Computed values

- Cd2HgF6 in P-3m1, +3% biaxial strain in the (0001) plane: LDA calculated band gap 1.72 eV
- cesium sodium chloride (CsNaCl2) in R-3m, +1.5% (0001) biaxial strain: PW91 calculated band gap 4.58 eV
- Li2SbPO6 in R-3: HSE06 calculated band gap 3.91 eV
- titanium nitride (TiN), at the lattice parameters of TiC: LDA calculated band gap 0.00 eV [measured: unstrained TiN (rock-salt (B1), Fm-3m): band gap = 0 eV (a metal, no gap)]
- La2NP in R-3m, -3% (0001) biaxial strain: PBEsol calculated band gap 0.00 eV
- hexagonal La2O3 in P-3m1: GW (G0W0 from PBEsol) calculated band gap 5.66 eV [measured: band gap = 6.0 eV (indirect, approximate)]
- monoclinic NaOH in P21/m, +0.8% uniaxial strain along [001]: LDA calculated band gap 2.58 eV
- VSbS3 in P3m1: PBE calculated band gap 0.00 eV
- tungsten oxide (WO3) in P4/nmm, uniaxial strain ε = +3% along [110]: GW (G0W0 from PBE) calculated band gap 0.82 eV [measured: unstrained WO3 (phase not stated): band gap = 2.8 eV (indirect, approximate)]
- lithium zinc gallium antimonide (Li2Zn2GaSb) in Pm, -2.4% (001) biaxial strain: PBE calculated band gap 0.00 eV
- WMo3S4Te4 in Pm, +1.5% (001) biaxial strain: PBE+D3(BJ) calculated band gap 0.00 eV
- In3GaO6 in R3: HSE06@PBE calculated band gap 3.15 eV
- indium gallium nitride (In3GaN4) in P-43m, +2.4% (110) biaxial strain: mBJ calculated band gap 0.79 eV
- lead zirconium titanium oxide (Pb2ZrTiO6) in Pmm2: PBEsol0 calculated band gap 4.04 eV
- Mn2FeTe3 in R-3c, at 8 GPa: revPBE calculated band gap 0.00 eV
- hafnium nitride (HfN) in Fm-3m, at the lattice parameters of TiN: LDA (VWN) calculated band gap 0.00 eV
- Ge4SSe3 in Pm, -1% biaxial strain in the (001) plane: GLLB-SC calculated band gap 1.14 eV [measured: GeS0.25Se0.75 (alloy, Pnma): band gap = 1.27 eV (nanostructure, diffuse reflectance)]
- gallium aluminum indium oxide (Ga2AlInO6) in R3, -3% (0001) biaxial strain: PBE calculated band gap 2.75 eV
- SnSiO4 in F-43m: GW (G0W0 from LDA) calculated band gap 6.26 eV
- Ge15Si in Pm: GFN1-xTB (tight binding) calculated band gap 0.00 eV
- HfGeZr2O8 in P1, -1.5% uniaxial strain along [100]: HSE06@PBE calculated band gap 5.90 eV
- Co2Pt2PdNi intermetallic in C2/m, biaxially strained by +1% in the (001) plane, cell otherwise fixed: BLYP calculated band gap 0.00 eV
- 4H-SnS2 in P63mc: HSEsol calculated band gap 1.83 eV [measured: band gap = 2.22 eV (4-layer polytype, optical absorption)]
- indium aluminum phosphide (InAlP2) in Cm: GW (G0W0 from PBE) calculated band gap 2.17 eV [measured: Al0.5In0.5P (alloy, F-43m): smallest direct gap = 2.61 eV (film, 6e+17 carriers per cm³, p-type cladding layer in laser structure, photoreflectance)]
- Sb in Cmce: SCAN calculated band gap 0.00 eV [measured: Sb (amorphous): band gap = 0.1 eV]
- SiGeO4 in Cmmm, -1.5% (001) biaxial strain: PBEsol calculated band gap 3.26 eV
- Hf2Ti2S7Se in Cm: GLLB-SC calculated band gap 0.60 eV
- tin molybdenum sulfide (SnMoS4) in Imma: HSE06 calculated band gap 0.00 eV
- cesium lanthanum chloride (CsLaCl4) in R-3m: WC calculated band gap 4.17 eV
- SnSi3C4 in Amm2: revPBE+D3(BJ) calculated band gap 0.84 eV
- indium aluminum phosphide (In5AlP6) in Cm: rVV10 calculated band gap 0.81 eV
- lead tin selenide (PbSnSe3), 2D sheet, uniaxial ΔL/L_0 = +1.2% along the in-plane direction orthogonal to a shortest lattice vector: LDA (VWN) calculated band gap 0.00 eV